GaAl2As3 [I-4m2, tetragonal], +2% biaxial strain parallel to (001), zero out-of-plane strain by PBE -> mean distance to the closest neighbouring atom 2.515 angstrom, shortest Al–neighbor distance in the first coordination shell 2.512 angstrom, maximum first-shell bond length around aluminum 2.516 angstrom
W3ReS5Se3 [P3m1, trigonal] by rev-vdW-DF2 -> average volume per atom 19 A^3/atom
HfMoCN [P3m1, trigonal] by PET-OMat-S (machine-learned potential) -> shear modulus (VRH average) 178.0 GPa, VRH Young's modulus 442.4 GPa, C11 544.9 GPa, C12 165.8 GPa, C13 122.5 GPa, C33 672.8 GPa
GaTaO4 [P3121] by MACE-MPA-0 (machine-learned potential) -> shear modulus (VRH average) 9.76 GPa, VRH Young's modulus 23.76 GPa, C11 27.82 GPa, C12 6.56 GPa, C13 3.98 GPa, C33 42.72 GPa
cadmium thiogallate [Fd-3m, cubic], +2.4% [001] uniaxial strain by mBJ (remark: doubtful) -> orientationally averaged effective hole mass (harmonic average) 0.840 mₑ [measured: unstrained CdGa2S4 (I-4): hole mass = 0.59 m_e (single crystal, 10 K, analysis of measured exciton spectra)]
β-iron monoboride by LDA -> electronic DOS in a window of about ±0.2 eV centered on the Fermi energy 0.823 states/eV per atom, spin polarization ratio near the Fermi energy -76.81 %, largest local spin magnetic moment μ_spin 1.145 μB [measured: ordered moment = 1.1 μB (for Fe, 4 K, magnetisation)]
GeFe2O4 [Fd-3m], at 3 GPa by HSE06 -> magnetization M 1.1 μB/atom
Pb2ZrNbO6 [P4/mmm], +3.6% shear strain between [110] and [001] by PBEsol (remark: doubtful: the cells may differ in a second way, such as a distortion that only some of them made, so their differences needn't come from the stated change) -> mean distance to the closest neighbouring atom 2.150 angstrom, shortest Pb–neighbor distance in the first coordination shell 2.634 angstrom, maximum first-shell bond length around lead 3.153 angstrom
TiSO5 [Pnma, orthorhombic], biaxial ε∥ = -0.8%, (100) plane by PBE -> strain energy Es 1.143 meV atom⁻¹, direction-averaged in-plane stress σip (positive for tension) -1.293 GPa
TiMo [Pm-3m] by PBEsol -> E_form 0.0 eV/atom
TaCo [Pm-3m] by LDA (remark: not the ground state) -> magnetization M 0.0 μB/atom
titanium dioxide [P3_221, trigonal] by PET-OMAD-S (machine-learned potential) -> average volume per atom 20 A^3/atom [measured: TiO2 (P42/mnm): volume = 10.41 Å³/atom (diffraction)]